r2SCAN predicts that InBPSb (space group P3m1, No. 156) (under uniaxial strain of -1.2% in the [1-100] direction) has an a of 3.871 Å, a unit-cell edge length c of 6.636 Å, a density ρ of 5.328 g cm⁻³, an average nearest-neighbor distance ⟨dNN⟩ of 2.201 Å, a shortest Sb–X distance (X in the first shell) of 2.359 Å and a maximum first-shell bond length around antimony of 2.377 Å.
r2SCAN gives MgPb₄S₅ (space group R-3m, No. 166) an a of 4.100 Å, a unit-cell edge length c of 51.10 Å, a density ρ of 6.786 g cm⁻³ and an average nearest-neighbor distance ⟨dNN⟩ of 2.889 Å.
HSE06 predicts that Li2HPS4 (space group P1) (-1% uniaxial strain along [100]) (remark: doubtful: two programs disagree under PBEsol) has an a of 5.332 Å, a b lattice parameter of 5.507 Å, a shortest H–X distance (X in the first shell) of 1.349 Å and a maximum first-shell bond length around hydrogen of 1.349 Å.
r2SCAN predicts that WAl₅ (space group R32, No. 155) has an a of 4.893 Å, a unit-cell edge length c of 13.13 Å, a density ρ of 5.835 g cm⁻³ and an average nearest-neighbor distance ⟨dNN⟩ of 2.712 Å. In the lab, WAl5 (P63) shows a density of 5.742 g/cm³ (X-ray).
HSE06 gives NaLiBeGeSe₄ (space group I-4, No. 82) (under uniaxial strain of -0.5% in the [001] direction) an a of 6.224 Å, a unit-cell edge length c of 9.529 Å, a density ρ of 3.846 g cm⁻³, an average nearest-neighbor distance ⟨dNN⟩ of 2.385 Å, a shortest Se–X distance (X in the first shell) of 2.248 Å and a maximum first-shell bond length around selenium of 2.831 Å.
r2SCAN predicts that cubic YSn₃ has an a of 4.697 Å, a density ρ of 7.131 g cm⁻³ and an average nearest-neighbor distance ⟨dNN⟩ of 3.321 Å. Measurements on YSn3 (Pm-3m) find a = 4.667 Å (experimental value quoted from Kawashima et al.).
HSE06 predicts that FrAg2CuSe2 (space group C2/m) has an a of 9.890 Å, a b lattice parameter of 6.065 Å, a unit-cell edge length c of 7.054 Å, a density ρ of 5.184 g cm⁻³, an average nearest-neighbor distance ⟨dNN⟩ of 2.617 Å and a lattice parameter β (conventional cell) of 91.13 degrees.
r2SCAN gives Ag₃Rh₃Ir₆Al₄ (space group Cm, No. 8) an a of 10.77 Å, a b lattice parameter of 8.021 Å, a unit-cell edge length c of 7.249 Å, a density ρ of 13.51 g cm⁻³, an average nearest-neighbor distance ⟨dNN⟩ of 2.565 Å and a lattice parameter β (conventional cell) of 132.0 degrees.
PBEsol predicts that FeNi₅Pt (space group Imm2, No. 44) has an a of 2.557 Å, a b lattice parameter of 3.492 Å, a unit-cell edge length c of 17.71 Å, a density ρ of 11.43 g cm⁻³ and an average nearest-neighbor distance ⟨dNN⟩ of 2.436 Å.
PBEsol gives Co₂Ag₂Cu₃ (space group Cm, No. 8) an a of 8.596 Å, a b lattice parameter of 2.636 Å, a unit-cell edge length c of 7.861 Å, a density ρ of 9.800 g cm⁻³, an average nearest-neighbor distance ⟨dNN⟩ of 2.508 Å and a lattice parameter β (conventional cell) of 94.16 degrees.
PBEsol gives Hf2MnPt9 (space group P4/mmm) (spins ferromagnetic) an a of 3.954 Å, a unit-cell edge length c of 11.84 Å, a density ρ of 19.45 g cm⁻³ and an average nearest-neighbor distance ⟨dNN⟩ of 2.777 Å.
r2SCAN gives CoNi (space group Pnma, No. 62) an a of 4.215 Å, a b lattice parameter of 4.007 Å, a unit-cell edge length c of 5.025 Å, a density ρ of 9.206 g cm⁻³ and an average nearest-neighbor distance ⟨dNN⟩ of 2.441 Å.
r2SCAN predicts that Ta2Ir5Co (space group Amm2) (+0.5% biaxial strain in the (001) plane) has an a of 4.439 Å, a b lattice parameter of 5.538 Å, a unit-cell edge length c of 9.472 Å, a density ρ of 19.71 g cm⁻³, an average nearest-neighbor distance ⟨dNN⟩ of 2.690 Å and a shortest Co–X distance (X in the first shell) of 2.685 Å.
PBEsol predicts that FeCo₉Pt₂ (space group P3m1, No. 156) (biaxial ε∥ = +2%, (11-20) plane) has an a of 2.593 Å, a unit-cell edge length c of 24.79 Å, a density ρ of 11.43 g cm⁻³, an average nearest-neighbor distance ⟨dNN⟩ of 2.461 Å, a shortest Fe–X distance (X in the first shell) of 2.510 Å and a maximum first-shell bond length around iron of 2.702 Å.
r2SCAN predicts that Pd3Te8 (space group R-3) (+2.4% uniaxial strain along [0001]) has an a of 9.426 Å, a unit-cell edge length c of 11.07 Å, a density ρ of 7.840 g cm⁻³, an average nearest-neighbor distance ⟨dNN⟩ of 2.689 Å, a shortest Te–X distance (X in the first shell) of 2.674 Å and a mean strain normal to the load axis of -0.737 %.
PBEsol predicts that Rh₅Ni₂ (space group I4/mmm, No. 139) (external pressure of 2 GPa) has an a of 2.651 Å, a unit-cell edge length c of 25.01 Å, a density ρ of 11.94 g cm⁻³ and an average nearest-neighbor distance ⟨dNN⟩ of 2.553 Å.
PBEsol predicts that CsCl-type CoFe has an a of 2.810 Å, a density ρ of 8.591 g cm⁻³ and an average nearest-neighbor distance ⟨dNN⟩ of 2.433 Å. In the lab, it shows a = 2.857 Å (CsCl type) and a density of 8.23 g/cm³ (wairauite, calculated from X-ray cell).
PBEsol gives Li₂ReO₃ (space group R-3c, No. 167) (remark: not the ground state) an a of 4.915 Å, a unit-cell edge length c of 14.90 Å, a density ρ of 7.931 g cm⁻³ and an average nearest-neighbor distance ⟨dNN⟩ of 2.034 Å. When it is measured, a = 4.971, c = 14.788 Å (neutron powder diffraction).
r2SCAN gives LaPtGe₂Si (space group I4mm, No. 107) an a of 4.486 Å, a unit-cell edge length c of 9.732 Å, a density ρ of 8.603 g cm⁻³ and an average nearest-neighbor distance ⟨dNN⟩ of 2.600 Å.
HSE06 gives Ca₂H₃Br (space group P-3m1, No. 164) (under uniaxial strain of +0.8% in the [0001] direction) an a of 3.902 Å, a unit-cell edge length c of 6.935 Å, a density ρ of 2.961 g cm⁻³, an average nearest-neighbor distance ⟨dNN⟩ of 2.447 Å, a shortest H–X distance (X in the first shell) of 2.266 Å and a maximum first-shell bond length around hydrogen of 2.590 Å. In experiments on unstrained Ca2H3Br (P-3m1), a = 3.914, c = 6.97 Å (cell quoted from ICSD entry 420928).
HSE06 gives Ba2BiTaO6 (space group R-3) (at 2 GPa) an a of 6.054 Å, a unit-cell edge length c of 14.61 Å, a density ρ of 8.171 g cm⁻³, an average nearest-neighbor distance ⟨dNN⟩ of 2.163 Å, a shortest O–X distance (X in the first shell) of 1.988 Å and a maximum first-shell bond length around oxygen of 1.988 Å.
r2SCAN predicts that beta′-MoO₃ (external pressure of 3 GPa) has an a of 7.275 Å, a b lattice parameter of 7.287 Å, a unit-cell edge length c of 10.24 Å, a density ρ of 4.809 g cm⁻³, an average nearest-neighbor distance ⟨dNN⟩ of 1.756 Å and a shortest Mo–X distance (X in the first shell) of 1.736 Å. Experimentally, MoO3 (P21/c) has a = 7.425 Å (neutron powder diffraction, on the paper's own axes). Experimentally, MoO3 (Pnma) at ambient pressure has a density of 4.696 g/cm³ (299 K).
r2SCAN gives CrN (space group I4/mmm, No. 139) (biaxial ε∥ = +2%, (110) plane) an a of 2.968 Å, a unit-cell edge length c of 4.226 Å, a density ρ of 5.888 g cm⁻³, an average nearest-neighbor distance ⟨dNN⟩ of 2.072 Å, a shortest N–X distance (X in the first shell) of 2.072 Å and a maximum first-shell bond length around nitrogen of 2.126 Å. When unstrained CrN (cubic, Fm-3m) is measured, the density is 6.14 g/cm³ (theoretical density).
HSE06 gives InGaWO₆ (space group P-31c, No. 163) an a of 5.064 Å, a unit-cell edge length c of 9.246 Å, a density ρ of 7.511 g cm⁻³, an average nearest-neighbor distance ⟨dNN⟩ of 1.953 Å, a shortest W–X distance (X in the first shell) of 1.915 Å and a maximum first-shell bond length around tungsten of 1.915 Å.
r2SCAN predicts that SrCaIrGaO₆ (space group Cm, No. 8) (under uniaxial strain of +1% in the [001] direction) has an a of 9.493 Å, a b lattice parameter of 5.458 Å, a unit-cell edge length c of 5.604 Å, a density ρ of 6.862 g cm⁻³, an average nearest-neighbor distance ⟨dNN⟩ of 2.057 Å and a shortest Sr–X distance (X in the first shell) of 2.441 Å.
r2SCAN predicts that MnCo₂Al (space group Fm-3m, No. 225) has an a of 5.662 Å, a density ρ of 7.311 g cm⁻³ and an average nearest-neighbor distance ⟨dNN⟩ of 2.452 Å. Measurements on it find a = 5.754 Å (polycrystal, X-ray diffraction).
r2SCAN predicts that Cu2ZnGeSe4 (space group Fmm2) has an a of 7.890 Å, a b lattice parameter of 7.894 Å, a unit-cell edge length c of 11.19 Å, a density ρ of 5.536 g cm⁻³ and an average nearest-neighbor distance ⟨dNN⟩ of 2.406 Å. As measured, Cu2ZnGeSe4 (tetragonal) has a density of 5.48 g/cm³.
r2SCAN+rVV10 gives Sn₃Si₅C₈ (space group P3m1, No. 156) (external pressure of 1.5 GPa) an a of 2.986 Å, a unit-cell edge length c of 26.73 Å, a density ρ of 4.766 g cm⁻³, an average nearest-neighbor distance ⟨dNN⟩ of 1.882 Å, a shortest Si–X distance (X in the first shell) of 1.810 Å and a maximum first-shell bond length around silicon of 1.901 Å.
r2SCAN predicts that NiPdIn2 (space group Pmmm) (P4/mmm order) has an a of 3.253 Å, a b lattice parameter of 4.490 Å, a unit-cell edge length c of 13.46 Å, a density ρ of 10.01 g cm⁻³ and an average nearest-neighbor distance ⟨dNN⟩ of 2.771 Å.
r2SCAN gives LaY2Co2B2O3 (space group I4/mmm) (+0.5% biaxial strain in the (001) plane) an a of 3.542 Å, a unit-cell edge length c of 20.20 Å, a density ρ of 6.608 g cm⁻³, an average nearest-neighbor distance ⟨dNN⟩ of 2.065 Å, a shortest Y–X distance (X in the first shell) of 2.543 Å and a maximum first-shell bond length around yttrium of 2.843 Å.
r2SCAN gives In₅AlP₅Sb (space group Pmm2, No. 25) an a of 4.198 Å, a b lattice parameter of 4.198 Å, a unit-cell edge length c of 17.79 Å, a density ρ of 4.648 g cm⁻³, an average nearest-neighbor distance ⟨dNN⟩ of 2.545 Å and a shortest Al–X distance (X in the first shell) of 2.427 Å.
r2SCAN predicts that Ta₂RuPt (space group Cmmm, No. 65) (under uniaxial strain of +0.8% in the [001] direction) has an a of 7.552 Å, a b lattice parameter of 8.098 Å, a unit-cell edge length c of 4.206 Å, a density ρ of 16.99 g cm⁻³, an average nearest-neighbor distance ⟨dNN⟩ of 2.731 Å and a shortest Pt–X distance (X in the first shell) of 2.768 Å.